Crystal & Space group & Case & expt. & Method & Remark & Result \\
\hline
cubic ZrN & - & - & - & GGA-PBE & - & density of states N(E) averaged over approximately E_F ± 0.2 eV 0.338 states/eV per atom; mean Fermi velocity ⟨v_F⟩ 10.07 10⁵ m/s \\
wurtzite GaN & P63mc & -0.5% uniaxial strain along [11-20] & unstrained GaN (wurtzite, P63mc): a = 3.19, c = 5.189 Å (298 K), density 6.1 g/cm³ (300 K) & GGA-PBE & - & cell length a 3.219 Å; c 5.248 Å; ρ 5.925 g/cm3; avg. NN distance r_NN 1.965 Å; minimum first-shell coordination distance d_min of Ga 1.965 Å; largest Ga–ligand distance in the first coordination shell 1.975 Å \\
AlB2-type ScB₂ & - & - & - & r²SCAN & - & density of states N(E) averaged over approximately E_F ± 0.2 eV 0.280 states/eV per atom; mean Fermi velocity ⟨v_F⟩ 6.311 10⁵ m/s \\
luzonite AlGa3As4 & P-43m & - & - & GFN1-xTB (tight binding) & - & average volume per atom 23 Å³ per atom \\
NaCl-type LaSe & - & under 3 GPa pressure & LaSe (Fm-3m) at ambient pressure: volume 27.60 Å³/atom (diffraction) & GGA-PBE & - & average volume per atom 27 Å³ per atom \\
VS₂ & P3̄m1 & - & - & PBE+D3(BJ) & - & lowest Γ-point phonon frequency excluding acoustic modes (imaginary reported as negative) 256.3 cm⁻¹ \\
Mo₅B₂Si (T2) & - & under 15 GPa pressure & - & AM05 & - & density of states N(E) averaged over approximately E_F ± 0.4 eV 0.578 states/eV per atom \\
W2MoPd3Si3 & I4mm & - & - & r²SCAN & - & E_f 0.0 eV atom⁻¹ \\
NASICON-type RbSn₂P₃O₁₂ & - & uniaxially strained by -0.8% along [0001] & - & r²SCAN & - & average strain perpendicular to the loading direction 0.314 % \\
InAl₅Sb₆ & P31m & (101̄0) biaxial strain, ε = +2.4% & - & AM05 & - & average electron effective mass 0.06 mₑ \\
ZnNi₃O₄ & R3̄m & (0001) biaxial strain, ε = +1% & - & GGA-PBEsol & - & average volume per atom 9 Å³ per atom \\
TiO₂ & Fd3̄m & (001) biaxial strain, ε = +3% & TiO2 (TiO2(B)): band gap 3.0 eV (n-type) & r²SCAN & - & computed band gap E_g 3.6 eV \\
Zn₂STe & P4̄m2 & (110) biaxial strain, ε = -2.25% & - & PET-OMAD-S (machine-learned potential) & without LO-TO splitting & maximum zone-center phonon frequency (no LO-TO splitting) 273 cm⁻¹ \\
InAl₅N₅Sb & P3m1 & - & - & r2SCAN+rVV10 & - & density of states N(E) averaged over approximately E_F ± 0.4 eV 0.121 states/eV per atom \\
TiRu2Al & Fm-3m & on the lattice of TiNi2Al & - & GGA-PBE & - & density of states N(E) averaged over approximately E_F ± 0.2 eV 0.829 states/eV per atom; mean Fermi velocity ⟨v_F⟩ 3.565 10⁵ m/s; arithmetic mean of the Voigt and Reuss shear moduli 123.5 GPa; VRH-averaged elastic modulus E 327.3 GPa; second-order elastic constant C11 469.5 GPa; second-order elastic constant C12 231.9 GPa \\
W₄S₇Te & Cm & uniaxially strained by +0.8% along [100] & - & PBE+D3(BJ) & - & largest Te–ligand distance in the first coordination shell 2.714 Å; average strain perpendicular to the loading direction -0.167 % \\